Crystal; Symmetry; System; measured; Theory; Result
Cd3Gd; P63/mmc, no. 194; -; a = 6.623, c = 4.933 Å (powder X-ray diffraction); DFT (PBEsol); "lattice constant a 6.559 Å; lattice constant c 4.902 Å; density 8.992 g/cm³; mean distance to the nearest neighbour 3.076 Å; shortest distance between two atoms 3.054 Å"
Pb2FeAcO6; R3, no. 146; Ge atom occupying a Pb lattice site (Ge(Pb)) (site 2 of 2), on 1 of 6 sublattice sites; -; DFT (r2SCAN); "lattice constant a 5.586 Å; lattice constant c 17.18 Å; mean distance from the doped site to its 6 nearest neighbours 2.688 Å; change in volume per atom 1.979 %"
HfV3Al2C2; P3m1; Ti substituting for V (site 3 of 3), 1 in 12; -; DFT (r2SCAN); "lattice constant a 2.988 Å; lattice constant c 13.52 Å; mean distance from the doped site to its 3 nearest neighbours 2.094 Å; change in volume per atom 0.830 %"
GaPd2RhSc4; R-3m, no. 166; -; -; DFT (r2SCAN); "lattice constant a 4.650 Å; lattice constant c 22.83 Å; density 6.587 g/cm³; mean distance to the nearest neighbour 2.803 Å; shortest distance between two atoms 2.761 Å"